DFT results

r2SCAN+rVV10 predicts that rhombohedral potassium actinium uranium sulfide (KAc2US6) (R3, rhombohedral) has a spontaneous magnetization of 0.039 T.
r2SCAN gives monoclinic intermetallic Y5Pd2 (C2/c, monoclinic) a spontaneous magnetization of 0.019 T and a spin polarisation at the Fermi level of 12 %.
r2SCAN+rVV10 gives rhombohedral potassium indium plutonium bromide (KIn2PuBr6) (R3, rhombohedral) a spontaneous magnetization of 0.16 T.
r2SCAN gives orthorhombic manganese cobalt boride (MnCoB) (Pnma, orthorhombic) a spontaneous magnetization of 1.84 T and a spin polarisation at the Fermi level of -38 %.
r2SCAN predicts that tetragonal Y2Sc2CBi2 (I4/mmm, tetragonal) has a spontaneous magnetization of 0.11 T and a spin polarisation at the Fermi level of 20 %.
r2SCAN+U gives hexagonal Na3GdMn3O3(AsO4)3 (P63/m, hexagonal) a spontaneous magnetization of 0.69 T.
r2SCAN+U predicts that Li2SrCoO4 (I-42m) has a spontaneous magnetization of 0.62 T.
r2SCAN+U gives tetragonal Rb2TlVOF5 (I4mm, tetragonal) a spontaneous magnetization of 0.063 T.
r2SCAN gives rhombohedral bismuth cadmium hafnium oxide (BiCd2HfO6) (R3, rhombohedral) a spontaneous magnetization of 0.076 T and a spin polarisation at the Fermi level of 21 %.
r2SCAN gives rhombohedral EuY(BO3)2 (R-3, rhombohedral) a spontaneous magnetization of 0.57 T.
r2SCAN predicts that cubic copper chromium selenide (CuCr5Se8) (F-43m, cubic) has a spontaneous magnetization of 0.61 T and a spin polarisation at the Fermi level of 100 %.
r2SCAN+U gives Na2MgCo3O8 (C2/m) a spontaneous magnetization of 0.076 T.
r2SCAN predicts that triclinic mercury ruthenium fluoride (HgRuF6) (P-1, triclinic) has a spontaneous magnetization of 0.20 T.
r2SCAN+U predicts that hexagonal lanthanum plutonium chloride (LaPuCl6) (P-6, hexagonal) has a spontaneous magnetization of 0.28 T.
r2SCAN+rVV10 predicts that monoclinic manganese vanadium selenide (MnVSe4) (P2/m, monoclinic) has a spontaneous magnetization of 0.39 T and a spin polarisation at the Fermi level of 63 %.
r2SCAN gives orthorhombic tantalum vanadium boride (Ta2VB4) (Immm, orthorhombic) a spontaneous magnetization of 0.010 T and a spin polarisation at the Fermi level of 2 %.
When FeGe (cubic B20, P213) is measured, the saturation moment per atom is 0.5 μB. r2SCAN predicts that FeGe (Pnma) has a spontaneous magnetization of 0.85 T and a spin polarisation at the Fermi level of -14 %.
r2SCAN gives orthorhombic Na2Hg(HF2)F4 (Pnnm, orthorhombic) a spontaneous magnetization of 0.088 T.
r2SCAN+U gives trigonal potassium lanthanum plutonium bromide (KLaPuBr6) (P-31c, trigonal) a spontaneous magnetization of 0.19 T.
r2SCAN predicts that monoclinic intermetallic Y8MgAg2 (C2/m, monoclinic) has a spontaneous magnetization of 0.019 T and a spin polarisation at the Fermi level of 13 %.
r2SCAN predicts that tetragonal cobalt aluminum silicide (Co5Al4Si) (P4/mmm, tetragonal) has a spontaneous magnetization of 0.18 T and a spin polarisation at the Fermi level of 60 %.
r2SCAN predicts that tetragonal nickel zinc antimonide (Ni12ZnSb3) (P4/mmm, tetragonal) has a spontaneous magnetization of 0.055 T and a spin polarisation at the Fermi level of -27 %.
r2SCAN predicts that orthorhombic intermetallic Fe6Pd5Au (Immm, orthorhombic) has a spontaneous magnetization of 1.44 T and a spin polarisation at the Fermi level of -59 %.
r2SCAN predicts that Ba2AuN2 (C2/c) has a spontaneous magnetization of 0.030 T and a spin polarisation at the Fermi level of -30 %.